DFT results

BaCaRh2O8 (space group C2) / SOGGA (remark: doubtful: it includes the strain energy of another functional's geometry) / enthalpy of formation: -1.3 eV per atom
Cs4ZnCdSb2H2 (space group Pm), -0.5% uniaxial strain along [001] / r2SCAN / computed Eg: 1.6 eV
CrPtF6 (space group P-1) / HSE06 / enthalpy of formation: -2.1 eV per atom
BaMgAuSi2 (space group I-4m2) / MACE-MPA-0 (machine-learned potential) / elastic stiffness constant C44: 51.63 GPa / polycrystalline Poisson's ratio ν (Hill average): 0.246 / polycrystalline longitudinal elastic wave velocity vl: 4.377 km/s / transverse wave speed cT in a polycrystalline solid: 2.539 km/s / Debye temperature from elastic wave velocities: 297.7 K
MgHg3Se4 (space group Pc), +2% uniaxial strain along [001] / HSE12s / computed minimum direct band gap: 0.653 eV
MnGe (space group P6/mmm), spins ferromagnetic / MVS / computed Eg: 0.0 eV; vs observed: MnGe (P213): band gap 0 eV (a metal, no gap)
U2IrC2 (space group I4/mmm) / LDA / average volume per atom: 14 Å3/atom; vs observed: volume 15.12 Å³/atom (diffraction)
NbAlF5 (space group Immm) / r2SCAN (remark: doubtful: a missing or small moment may come from starting with too little spin, or none) / enthalpy of formation: -2.9 eV per atom
TaMoS2Se2 (space group R3m) / PBEsol+DMFT / computed Eg: 0.0 eV
VW3Se6Te2 (space group P-6m2) / mBEEF / spin polarisation in the vicinity of the Fermi level: -44.15 % / largest atomic spin magnetic moment: 1.103 Bohr magnetons
Ca2ZnAsSb (space group Cmc2_1) / PBEsol+D3 / conduction-band effective mass: 0.31 m₀
ReNCl (space group P4/nmm) / r2SCAN / electronic DOS in a window of about ±0.2 eV centered on the Fermi energy: 0.246 states/eV per atom / spin polarisation in the vicinity of the Fermi level: -77.51 % / largest atomic spin magnetic moment: 0.948 Bohr magnetons